Calculated properties

Calculations on rhombohedral MoNbS₄ in R3̄m, #166 (2/2 SL) with rev-vdW-DF2 yield a calculated band gap of 0.00 eV.
Calculations on orthorhombic WRuO₄ in Cmmm, #65 (1/1 SL) with SCAN+rVV10 yield a calculated band gap of 0.00 eV.
With DFT-HSE06, we obtain for orthorhombic Ga₂RuNiSc₂ in Pmma, #51 (2/2 SL) a calculated band gap of 0.00 eV.
With r²SCAN0, we obtain for Ba4SeSTe2 in Pmm2 a calculated band gap of 3.26 eV.
Calculations on Ti3Pt in Pm-3n with DFT-r2SCAN yield a calculated band gap of 0.00 eV. Measurements on it find a band gap of 0 eV (a metal, no gap).
With vdW-DF-cx, we obtain for tetragonal Ga₂Ni₄FeMn in P4/mmm, #123 a calculated band gap of 0.00 eV.
Calculations on orthorhombic PtPdYb₂Sb₂ in Pmn2₁, #31 (2/2 SL) with DFT-HSE06 yield a calculated band gap of 0.00 eV.
With DFT-HSE06, we obtain for a sheet of PbAt₂ a calculated band gap of 2.69 eV.